| Crystal | Symmetry | System | Method | Remark | Result | experiment |
|---|---|---|---|---|---|---|
| K2CuAuC4 | P4/mmm | on the lattice of Rb2CuAuC4 | PET-MAD-S 1.6+D3(BJ) (machine-learned potential) | - | stiffness matrix element C11 20.50 GPa; stiffness matrix element C12 5.48 GPa; stiffness matrix element C13 -0.80 GPa; stiffness matrix element C33 349.9 GPa; stiffness matrix element C44 0.13 GPa | - |
| AlNbCN | C2/m, No. 12 | - | DFT-PBEsol | - | electronic DOS in a window of about ±0.2 eV centered on the Fermi energy 0.252 states/eV per atom | - |
| RhCu | I41/amd | - | optPBE-vdW | without LO-TO splitting | maximum zone-center phonon frequency (no LO-TO splitting) 235 cm^-1 | - |
| CdZrSi2O7 | C2, No. 5 | - | v2-sregTM | - | median optical transition energy E_med 10.02 eV | - |
| NiPd2Fe | P4/mmm | -1% biaxial strain in the (001) plane | DFT-HSE06 | - | computed band gap 0.00 eV | - |
| Ag6SbPTe6 | R3m, No. 160 | - | DFT-PBEsol | doubtful: the gap is so narrow that the bands may be crossed or inverted | computed minimum direct energy gap 0.503 eV | - |
| Fe2MnPd | Fm-3m | at 10 GPa | SevenNet-l3i5 (machine-learned potential) | - | V/N 12.0 Å3/atom | - |
| Ba2RuZnN | P4/mmm, No. 123 | - | DFT (LDA) | - | V/N 23.6 Å3/atom | - |
| YB6 | Pm-3m | +1% uniaxial strain along [111] | DFT-r2SCAN | - | electronic DOS in a window of about ±0.2 eV centered on the Fermi energy 0.118 states/eV per atom; strain energy per atom 0.322 meV/atom; axial stress under uniaxial loading (tensile positive) 1.099 GPa | - |
| Au5Ag | P-62m, No. 189 | - | DFT-r2SCAN | - | formation enthalpy -0.03 eV per atom | - |
| Pr2GeBr2 | P-3m1 | - | rev-vdW-DF2 | - | electronic DOS in a window of about ±0.2 eV centered on the Fermi energy 2.911 states/eV per atom; spin polarisation of the electronic states near the Fermi level 92.01 %; maximum atom-resolved spin moment 1.975 μB | - |
| Zr2Au4Ga3 | C2/m, No. 12 | - | DFT-r2SCAN | - | avg. 1NN shell distance (Ga site) 3.103 Å | - |
| PdCu | Pmmn, No. 59 | - | DFT-HSE06 | - | computed band gap 0.00 eV | PdCu (Pm-3m): band gap 0 eV (metallic, no gap) |
| RbZnCrF6 | P312 | - | rMGGAC | - | total magnetic moment per atom 0.33 Bohr magnetons per atom | - |
| Cs2Hg2Br2I3Cl | Pm, No. 6 | uniaxially strained by -0.8% along [001] | GW (G0W0@HSE06) | - | computed band gap 4.28 eV | - |
| V12Mo2SiGe | Fm-3 | - | DFT-PBEsol | - | computed band gap 0.00 eV | - |
| carbon diselenide | Pa-3, No. 205 | pressurized to 2 GPa | SOGGA11-X | doubtful: it includes the strain energy of another functional's geometry | enthalpy with the P42/mnm phase taken as zero -21.13 meV/atom | - |
| CeY2In3 | P4/mmm | - | DFT-PBEsol | - | unit cell dimension a 3.415 Å; cell length c 13.13 Å; ρ 7.181 g/cm³; average nearest-neighbour interatomic distance 3.246 Å | - |
| molybdenum dioxide | Pa-3, No. 205 | lattice parameters set to RuO2 values | DFT-PBEsol | doubtful | bulk modulus B0 358 GPa | - |
| Ti3Si5C8 | P3m1, No. 156 | under biaxial strain of -2% in the (11-20) plane | DFT-r2SCAN | - | computed band gap 1.00 eV | - |
| UGeSe | I4/mmm, No. 139 | - | DFT-PBEsol | - | ρ 10.58 g/cm³; average nearest-neighbour interatomic distance 2.817 Å; unit cell dimension a 3.902 Å; cell length c 16.06 Å; average distance from the Se site to its 5 nearest neighbors 2.858 Å | a = 3.932, c = 16.966 Å (X-ray powder diffraction); UGeSe (phase not stated): density 9.86 g/cm³ (tetragonal, calculated from lattice parameters) |
| Ga2Al5P7 | R3m | - | DFT-HSE06 | - | unit cell dimension a 3.865 Å; cell length c 66.27 Å; ρ 2.854 g/cm³; average nearest-neighbour interatomic distance 2.366 Å; distance from phosphorus to the closest atom in its first coordination shell 2.365 Å; distance from P to its farthest first-shell neighbor 2.370 Å | - |
| Zn4P6N12S | I-43m, No. 217 | uniaxially strained by -4.5% along [111] | GAM | - | computed minimum direct energy gap 4.556 eV | - |
| SnH8 | I-4m2 | at 1 GPa | GLLB-SC | doubtful | reciprocal of the direction-averaged inverse hole effective mass 1.992 m0 | - |